First-principles data

* RhPtCa2Si2 (P21/m), (001) in-plane biaxial strain of +1.5%: r²SCAN distance from platinum to the furthest atom in its first coordination sphere 3.200 Å, strain perpendicular to the (001) plane -0.992 %
* Al3BP4 (R3m): rSCAN (remark: doubtful: it includes the strain energy of another functional's geometry) E_f -0.48 eV per atom
* Fe2Sb3 (R-3c), (0001) in-plane biaxial strain of +1.5%: HSE06 (remark: doubtful) strain energy 2.721 meV atom⁻¹, average in-plane normal stress (+ tensile, − compressive) 1.396 GPa
* SnNi4Pt3 (C2/m): optPBE-vdW (remark: doubtful: it includes the strain energy of another functional's geometry) E_f -0.13 eV per atom
* InGeP (P63mc): PBEsol+SOC density of states within about 0.2 eV of the Fermi energy 0.393 states/eV per atom
* ScPS2Se2 (P1): PET-OMat-S (machine-learned potential) cell volume per atom 25.9 Å3/atom
* TaCaO2 (C2/m): r²SCAN E_f -2.22 eV per atom
* Pd3Cu2In2 (R-3m), +1% biaxial strain in the (0001) plane, other dimensions held: SevenNet-0 (machine-learned potential) strain energy 2.684 meV atom⁻¹, average in-plane normal stress (+ tensile, − compressive) 2.570 GPa
* WPtS3Se (P3m1): r2SCAN+rVV10 C33 35.44 GPa, C44 17.38 GPa, polycrystalline Poisson's ratio ν (Hill average) 0.228
* AlFe2B2 MAB phase, (001) in-plane biaxial strain of +1.6%: PBEsol net spin moment 0.44 μ_B/atom; vs experiment: unstrained AlFe2B2 (orthorhombic AlFe2B2 type, Cmmm): saturation moment per atom 0.5 μB (powder, SQUID magnetometry)
* Sn2LiCl5 (P1): HSE06 effective mass of electrons 0.64 mₑ
* AlLaSe2 (Cm): evGW0@r2SCAN strong-absorption onset (α = 10 μm⁻¹) 2.625 eV, reflectivity at 589 nm 30.75 %, 589 nm refractive index 3.489, k at 589 nm 0.025, 193 nm refractive index 2.651, k at 193 nm 2.050